First-principles data

| Compound | Symmetry | System | Method | Remark | Result | experimental value |
|---|---|---|---|---|---|---|
| CsSbTe₂ | R3m | - | GW (G0W0 from HSE06) | - | calculated direct gap Eg,dir 1.885 eV | - |
| Ag3SbO4 | P-43n | -1% uniaxial strain along [110] | HSE06 | doubtful | calculated direct gap Eg,dir 0.824 eV | - |
| Na2Li2BaP2 | R-3m | - | vdW-DF-cx | - | calculated direct gap Eg,dir 1.219 eV | - |
| GaAl₂PSb₂ | Imm2 | - | r²SCAN | - | calculated direct gap Eg,dir 0.875 eV | - |
| Zn₄SSeTe₂ | Cm | -1.5% uniaxial strain along [010] | HSE06 | - | calculated direct gap Eg,dir 1.279 eV; strain-induced change in total energy 1.318 meV per atom; uniaxial stress σ (positive in tension) -1.129 GPa | - |
| K5AuBr4 | C2/m | on the lattice of K5AuCl4 | evGW@r2SCAN | - | calculated direct gap Eg,dir 6.439 eV | - |
| Ga₂S₂Te | I4₁md | +0.75% biaxial strain in the (110) plane | HSE06 | - | calculated direct gap Eg,dir 3.085 eV | - |
| AuSbSe2 | R-3m | - | HSE06 | - | calculated direct gap Eg,dir 1.945 eV | - |
| wolframite-type magnesium molybdate | P2/c | - | DD-r2SCANH | - | calculated direct gap Eg,dir 4.744 eV | MgMoO4 (C2/m): optical gap = 4.97 eV (the energy at which the edge's Urbach tails converge, from 100 to 500 K, by optical absorption, on a single crystal) |
| ordered Sn₀.₅Ge₀.₅Se₂ | P4̄2c | - | HSE06 | - | calculated direct gap Eg,dir 1.229 eV | - |
| cubic diamond (carbon) | - | +1.12% shear strain between [001] and [110] | evGW0@r2SCAN | - | calculated direct gap Eg,dir 7.460 eV | unstrained C (diamond, Fd-3m): smallest direct gap = 7.2 eV (298 K) |
| Sc4Te3SeS3 | C2 | - | DD-r2SCANH | - | calculated direct gap Eg,dir 1.772 eV | - |